{"compound": "W2ZrSeS5", "space_group": "Cm", "system": "in the ZrHf2SeS5 lattice", "method": "OFR2", "computed band gap E_g [eV]": 0.00}
{"compound": "Pt5Mo", "space_group": "P-62m", "method": "r2SCAN-L", "computed band gap E_g [eV]": 0.00}
{"compound": "Fe3Si", "space_group": "Fm-3m", "method": "r²SCAN", "c12 [GPa]": 172.5, "c44 [GPa]": 131.7, "largest on-site spin moment [μB]": 2.658, "isotropic Poisson ratio (VRH)": 0.364, "expt.": "C12 = 156 GPa (single crystal, 293 K, ultrasonic), C44 = 135 GPa (single crystal, 293 K, ultrasonic), ordered moment = 1.35 μB (DO3 ordered, for Fe, polarized neutron diffraction)"}
{"compound": "PtSn2S3Se3", "space_group": "P3m1", "system": "-0.5% [1-100] uniaxial strain", "method": "HSE06+D3", "computed lowest direct band-gap energy E_dir [eV]": 1.951, "strain-induced change in total energy [meV atom⁻¹]": 0.247, "longitudinal stress in uniaxial tension (+) or compression (−) [GPa]": -0.648}